Computed values

rhombohedral TlLaSe₂ [R3̄m, no. 166], start: r²SCAN
functional: G0W0@r2SCAN
lowest direct r2SCAN+G0W0 bandgap: 2.95 eV
ΔEg (direct minus fundamental, G0W0 from r²SCAN): 0.54 eV

rhombohedral ordered Mg₀.₄Zn₀.₆Se [R3m, no. 160], start: r²SCAN
functional: G0W0@r2SCAN
lowest direct r2SCAN+G0W0 bandgap: 3.03 eV
ΔEg (direct minus fundamental, G0W0 from r²SCAN): 0.00 eV

rhombohedral CsGe₃NbO₉ [R32, no. 155]
functional: G0W0@r2SCAN
lowest direct r2SCAN+G0W0 bandgap: 6.54 eV
ΔEg (direct minus fundamental, G0W0 from r²SCAN): 0.01 eV

Sr4Ga5Al3O16 [P1], start: r²SCAN
functional: G0W0@r2SCAN
lowest direct r2SCAN+G0W0 bandgap: 6.37 eV
ΔEg (direct minus fundamental, G0W0 from r²SCAN): 0.00 eV

ThMgH6 [R-3m], start: r²SCAN
functional: G0W0@r2SCAN
lowest direct r2SCAN+G0W0 bandgap: 4.07 eV
ΔEg (direct minus fundamental, G0W0 from r²SCAN): 0.33 eV

monoclinic Rb₂ZrS₂F₂ [C2/m, no. 12], start: r²SCAN
functional: G0W0@r2SCAN
lowest direct r2SCAN+G0W0 bandgap: 3.64 eV
ΔEg (direct minus fundamental, G0W0 from r²SCAN): 0.03 eV

monoclinic AlTaO₄ [P2/c, no. 13]
functional: G0W0@r2SCAN
lowest direct r2SCAN+G0W0 bandgap: 6.24 eV
ΔEg (direct minus fundamental, G0W0 from r²SCAN): 0.27 eV

orthorhombic HfSnS₃ [Pnma, no. 62], start: r²SCAN
functional: G0W0@r2SCAN
lowest direct r2SCAN+G0W0 bandgap: 2.22 eV
ΔEg (direct minus fundamental, G0W0 from r²SCAN): 0.00 eV

hexagonal CaGaAlAs₂ [P6₃mc, no. 186]
functional: G0W0@r2SCAN
lowest direct r2SCAN+G0W0 bandgap: 1.45 eV
ΔEg (direct minus fundamental, G0W0 from r²SCAN): 0.41 eV

K2TeS2 [Imm2]
functional: G0W0@r2SCAN
lowest direct r2SCAN+G0W0 bandgap: 2.53 eV
ΔEg (direct minus fundamental, G0W0 from r²SCAN): 0.08 eV

monoclinic LaBiOS₂ [P2₁/m, no. 11], start: r²SCAN
functional: G0W0@r2SCAN
lowest direct r2SCAN+G0W0 bandgap: 1.41 eV
ΔEg (direct minus fundamental, G0W0 from r²SCAN): 0.00 eV
expt.: LaBiOS2 (tetragonal layered, CeOBiS2 type, P4/nmm): band gap = 1.0 eV (powder, diffuse reflectance)

monoclinic NaAsS₂ [C2/c, no. 15], start: r²SCAN
functional: G0W0@r2SCAN
lowest direct r2SCAN+G0W0 bandgap: 2.61 eV
ΔEg (direct minus fundamental, G0W0 from r²SCAN): 0.14 eV
expt.: NaAsS2 (P21/c): band gap = 2.23 eV

rhombohedral SrZrO₃ [R3̄c, no. 167]
functional: G0W0@r2SCAN
lowest direct r2SCAN+G0W0 bandgap: 6.00 eV
ΔEg (direct minus fundamental, G0W0 from r²SCAN): 0.13 eV

CdGe(PO4)2 [C2/m]
functional: G0W0@r2SCAN
lowest direct r2SCAN+G0W0 bandgap: 6.48 eV
ΔEg (direct minus fundamental, G0W0 from r²SCAN): 0.39 eV